Formula	Space group	Functional	Result	lab value
tetragonal platinum dibismuthide (PtBi2)	No. 139	WC	density of states within about 0.2 eV of the Fermi energy 0.441 states/eV per atom; average v_F 7.658 10⁵ m/s	-
nickel (Ni)	-	WC	density of states within about 0.2 eV of the Fermi energy 1.699 states/eV per atom; average v_F 2.813 10⁵ m/s; spin polarisation near the Fermi level -79.30 %; maximum site-projected spin moment 0.685 μB	ordered moment 0.62 μB (for Ni, neutron scattering)